With a learned potential, on a structure that the potential relaxed and DFT didn't, we obtain for monoclinic B1 Be1 H2 O5 Y1 (Pc) a V_MLIP (MLIP-relaxed geometry, not DFT-relaxed) of 8.04 Å³/atom, a formation energy from a machine-learning potential on its own relaxed structure without DFT relaxation of -2.674 eV atom⁻¹ and a ΔE_MLIP vs. competing phases (MLIP-relaxed, not DFT-relaxed) of 53 meV/atom.
With a learned potential, on a structure that the potential relaxed and DFT didn't, we obtain for tetragonal Au1 Hf1 Ti1 W1 (P4/nmm) a V_MLIP (MLIP-relaxed geometry, not DFT-relaxed) of 17.43 Å³/atom, a formation energy from a machine-learning potential on its own relaxed structure without DFT relaxation of -0.246 eV atom⁻¹ and a ΔE_MLIP vs. competing phases (MLIP-relaxed, not DFT-relaxed) of 97 meV/atom.
Calculations on trigonal Bi1 Nb1 O4 (P31) with a learned potential, on a structure that the potential relaxed and DFT didn't yield a V_MLIP (MLIP-relaxed geometry, not DFT-relaxed) of 19.65 Å³/atom, a formation energy from a machine-learning potential on its own relaxed structure without DFT relaxation of -2.034 eV atom⁻¹ and a ΔE_MLIP vs. competing phases (MLIP-relaxed, not DFT-relaxed) of 206 meV/atom. Experimentally, Bi1 Nb1 O4 (P-1) has a volume of 13.55 Å³/atom (diffraction).
Calculations on Be11C4N2 (P63/mmc) with a learned potential, on a structure that the potential relaxed and DFT didn't yield a V_MLIP (MLIP-relaxed geometry, not DFT-relaxed) of 6.92 Å³/atom, a formation energy from a machine-learning potential on its own relaxed structure without DFT relaxation of -0.420 eV atom⁻¹ and a ΔE_MLIP vs. competing phases (MLIP-relaxed, not DFT-relaxed) of 188 meV/atom.
With a learned potential, on a structure that the potential relaxed and DFT didn't, we obtain for orthorhombic As4 Pt1 Si2 (Pca21) a V_MLIP (MLIP-relaxed geometry, not DFT-relaxed) of 20.34 Å³/atom, a formation energy from a machine-learning potential on its own relaxed structure without DFT relaxation of -0.200 eV atom⁻¹ and a ΔE_MLIP vs. competing phases (MLIP-relaxed, not DFT-relaxed) of 109 meV/atom.
With a learned potential, on a structure that the potential relaxed and DFT didn't, we obtain for Ni3Pd5Te (I4/mmm) a V_MLIP (MLIP-relaxed geometry, not DFT-relaxed) of 14.49 Å³/atom, a formation energy from a machine-learning potential on its own relaxed structure without DFT relaxation of -0.112 eV atom⁻¹ and a ΔE_MLIP vs. competing phases (MLIP-relaxed, not DFT-relaxed) of 53 meV/atom.
With a learned potential, on a structure that the potential relaxed and DFT didn't, we obtain for orthorhombic Ge1 Re8 W1 (Amm2) a V_MLIP (MLIP-relaxed geometry, not DFT-relaxed) of 14.70 Å³/atom, a formation energy from a machine-learning potential on its own relaxed structure without DFT relaxation of 0.083 eV atom⁻¹ and a ΔE_MLIP vs. competing phases (MLIP-relaxed, not DFT-relaxed) of 87 meV/atom.
Calculations on monoclinic Be1 Ca1 Mg1 P2 (P21/m) with a learned potential, on a structure that the potential relaxed and DFT didn't yield a V_MLIP (MLIP-relaxed geometry, not DFT-relaxed) of 18.56 Å³/atom, a formation energy from a machine-learning potential on its own relaxed structure without DFT relaxation of -0.925 eV atom⁻¹ and a ΔE_MLIP vs. competing phases (MLIP-relaxed, not DFT-relaxed) of 64 meV/atom.
With a learned potential, on a structure that the potential relaxed and DFT didn't, we obtain for monoclinic Ag1 Cr1 Cs1 Fe1 O9 V2 (P21/m) a V_MLIP (MLIP-relaxed geometry, not DFT-relaxed) of 15.30 Å³/atom, a formation energy from a machine-learning potential on its own relaxed structure without DFT relaxation of -2.050 eV atom⁻¹ and a ΔE_MLIP vs. competing phases (MLIP-relaxed, not DFT-relaxed) of 45 meV/atom.
With a learned potential, on a structure that the potential relaxed and DFT didn't, we obtain for hexagonal Ni1 Se1 (P63/mmc) a V_MLIP (MLIP-relaxed geometry, not DFT-relaxed) of 15.10 Å³/atom, a formation energy from a machine-learning potential on its own relaxed structure without DFT relaxation of -0.345 eV atom⁻¹ and a ΔE_MLIP vs. competing phases (MLIP-relaxed, not DFT-relaxed) of 40 meV/atom. In experiments on Ni1 Se1 (phase not stated), the formation enthalpy is -14.1 kcal/mol (298 K).
Calculations on orthorhombic Be1 O5 Si2 (I222) with a learned potential, on a structure that the potential relaxed and DFT didn't yield a V_MLIP (MLIP-relaxed geometry, not DFT-relaxed) of 13.29 Å³/atom, a formation energy from a machine-learning potential on its own relaxed structure without DFT relaxation of -3.113 eV atom⁻¹ and a ΔE_MLIP vs. competing phases (MLIP-relaxed, not DFT-relaxed) of 72 meV/atom.
Calculations on Sc2Te3 (C2/m) with a learned potential, on a structure that the potential relaxed and DFT didn't yield a V_MLIP (MLIP-relaxed geometry, not DFT-relaxed) of 29.14 Å³/atom, a formation energy from a machine-learning potential on its own relaxed structure without DFT relaxation of -1.375 eV atom⁻¹ and a ΔE_MLIP vs. competing phases (MLIP-relaxed, not DFT-relaxed) of 38 meV/atom. When Sc2Te3 (Fddd) is measured, the volume is 29.41 Å³/atom (298 K, diffraction).
With a learned potential, on a structure that the potential relaxed and DFT didn't, we obtain for tetragonal B1 Co1 H1 Pd11 Tl4 (P4/mmm) a V_MLIP (MLIP-relaxed geometry, not DFT-relaxed) of 14.56 Å³/atom, a formation energy from a machine-learning potential on its own relaxed structure without DFT relaxation of -0.281 eV atom⁻¹ and a ΔE_MLIP vs. competing phases (MLIP-relaxed, not DFT-relaxed) of 54 meV/atom.
With a learned potential, on a structure that the potential relaxed and DFT didn't, we obtain for LaNbSe4 (C2/m) a V_MLIP (MLIP-relaxed geometry, not DFT-relaxed) of 25.80 Å³/atom, a formation energy from a machine-learning potential on its own relaxed structure without DFT relaxation of -1.298 eV atom⁻¹ and a ΔE_MLIP vs. competing phases (MLIP-relaxed, not DFT-relaxed) of 204 meV/atom.
With a learned potential, on a structure that the potential relaxed and DFT didn't, we obtain for tetragonal As1 Ca4 S4 Sc1 (I4/m) a V_MLIP (MLIP-relaxed geometry, not DFT-relaxed) of 22.26 Å³/atom, a formation energy from a machine-learning potential on its own relaxed structure without DFT relaxation of -2.194 eV atom⁻¹ and a ΔE_MLIP vs. competing phases (MLIP-relaxed, not DFT-relaxed) of 89 meV/atom.
Calculations on triclinic As3 B13 (P1) with a learned potential, on a structure that the potential relaxed and DFT didn't yield a V_MLIP (MLIP-relaxed geometry, not DFT-relaxed) of 9.91 Å³/atom, a formation energy from a machine-learning potential on its own relaxed structure without DFT relaxation of -0.083 eV atom⁻¹ and a ΔE_MLIP vs. competing phases (MLIP-relaxed, not DFT-relaxed) of 117 meV/atom.
Calculations on Zn3Sc5S4 (R-3m) with a learned potential, on a structure that the potential relaxed and DFT didn't yield a V_MLIP (MLIP-relaxed geometry, not DFT-relaxed) of 17.84 Å³/atom, a formation energy from a machine-learning potential on its own relaxed structure without DFT relaxation of -1.377 eV atom⁻¹ and a ΔE_MLIP vs. competing phases (MLIP-relaxed, not DFT-relaxed) of 116 meV/atom.
With a learned potential, on a structure that the potential relaxed and DFT didn't, we obtain for monoclinic Cu3 Nd2 O6 (C2/m) a V_MLIP (MLIP-relaxed geometry, not DFT-relaxed) of 12.14 Å³/atom, a formation energy from a machine-learning potential on its own relaxed structure without DFT relaxation of -2.101 eV atom⁻¹ and a ΔE_MLIP vs. competing phases (MLIP-relaxed, not DFT-relaxed) of 49 meV/atom.
Calculations on monoclinic C1 Sc1 W1 (C2/m) with a learned potential, on a structure that the potential relaxed and DFT didn't yield a V_MLIP (MLIP-relaxed geometry, not DFT-relaxed) of 14.13 Å³/atom, a formation energy from a machine-learning potential on its own relaxed structure without DFT relaxation of -0.286 eV atom⁻¹ and a ΔE_MLIP vs. competing phases (MLIP-relaxed, not DFT-relaxed) of 174 meV/atom.
Calculations on hexagonal In3 Mn2 Ti3 (P-62m) with a learned potential, on a structure that the potential relaxed and DFT didn't yield a V_MLIP (MLIP-relaxed geometry, not DFT-relaxed) of 17.46 Å³/atom, a formation energy from a machine-learning potential on its own relaxed structure without DFT relaxation of -0.126 eV atom⁻¹ and a ΔE_MLIP vs. competing phases (MLIP-relaxed, not DFT-relaxed) of 94 meV/atom.
Calculations on CaAl3C2N (P63/mmc) with a learned potential, on a structure that the potential relaxed and DFT didn't yield a V_MLIP (MLIP-relaxed geometry, not DFT-relaxed) of 12.04 Å³/atom, a formation energy from a machine-learning potential on its own relaxed structure without DFT relaxation of -0.640 eV atom⁻¹ and a ΔE_MLIP vs. competing phases (MLIP-relaxed, not DFT-relaxed) of 96 meV/atom.
With a learned potential, on a structure that the potential relaxed and DFT didn't, we obtain for tetragonal Ca4 P2 Te1 (I-42d) a V_MLIP (MLIP-relaxed geometry, not DFT-relaxed) of 25.39 Å³/atom, a formation energy from a machine-learning potential on its own relaxed structure without DFT relaxation of -1.443 eV atom⁻¹ and a ΔE_MLIP vs. competing phases (MLIP-relaxed, not DFT-relaxed) of 4 meV/atom.
Calculations on monoclinic B5 C1 Si1 (C2/m) with a learned potential, on a structure that the potential relaxed and DFT didn't yield a V_MLIP (MLIP-relaxed geometry, not DFT-relaxed) of 8.72 Å³/atom, a formation energy from a machine-learning potential on its own relaxed structure without DFT relaxation of -0.011 eV atom⁻¹ and a ΔE_MLIP vs. competing phases (MLIP-relaxed, not DFT-relaxed) of 102 meV/atom.
Calculations on monoclinic B2 Co5 Ir1 Ta2 (C2/m) with a learned potential, on a structure that the potential relaxed and DFT didn't yield a V_MLIP (MLIP-relaxed geometry, not DFT-relaxed) of 11.03 Å³/atom, a formation energy from a machine-learning potential on its own relaxed structure without DFT relaxation of -0.356 eV atom⁻¹ and a ΔE_MLIP vs. competing phases (MLIP-relaxed, not DFT-relaxed) of 78 meV/atom.